formula	space group	system	theory	result	experimental value
In3Se4	R-3m	compare: mixture	BEEF-vdW	BEEF-vdW formation energy -0.488 eV per atom; Bayesian error estimate for the energy of formation (BEEF-vdW) 0.071 eV per atom; spread in the energy relative to the mixture of competing phases 34 meV atom⁻¹; share of ensemble functionals that energetically favor it over the mixture of competing phases 16 %	-
FeB-type YPt	Pnma	compare: elements	BEEF-vdW	BEEF-vdW formation energy -1.266 eV per atom; Bayesian error estimate for the energy of formation (BEEF-vdW) 0.192 eV per atom	formation enthalpy -208 kJ/mol (powder, direct synthesis calorimetry at 1473 K)
Ca2Rh2Sb	C2/c	compare: mixture	BEEF-vdW	BEEF-vdW formation energy -0.696 eV per atom; Bayesian error estimate for the energy of formation (BEEF-vdW) 0.141 eV per atom; spread in the energy relative to the mixture of competing phases 12 meV atom⁻¹; share of ensemble functionals that energetically favor it over the mixture of competing phases 1 %	-
Hf5Si4	P4_12_12	compare: mixture	BEEF-vdW	BEEF-vdW formation energy -0.778 eV per atom; Bayesian error estimate for the energy of formation (BEEF-vdW) 0.165 eV per atom; spread in the energy relative to the mixture of competing phases 16 meV atom⁻¹; share of ensemble functionals that energetically favor it over the mixture of competing phases 29 %	-
Zr5Sb3O	P6_3/mcm	compare: mixture	BEEF-vdW	BEEF-vdW formation energy -1.063 eV per atom; Bayesian error estimate for the energy of formation (BEEF-vdW) 0.144 eV per atom; spread in the energy relative to the mixture of competing phases 19 meV atom⁻¹; share of ensemble functionals that energetically favor it over the mixture of competing phases 0.00 %	-
Ba2BiNbO6	R-3	compare: mixture	BEEF-vdW	BEEF-vdW formation energy -2.519 eV per atom; Bayesian error estimate for the energy of formation (BEEF-vdW) 0.266 eV per atom; spread in the energy relative to the mixture of competing phases 28 meV atom⁻¹; share of ensemble functionals that energetically favor it over the mixture of competing phases 24 %	-
alpha-LiBi	-	compare: mixture	BEEF-vdW	BEEF-vdW formation energy -0.335 eV per atom; Bayesian error estimate for the energy of formation (BEEF-vdW) 0.096 eV per atom; spread in the energy relative to the mixture of competing phases 39 meV atom⁻¹; share of ensemble functionals that energetically favor it over the mixture of competing phases 43 %	-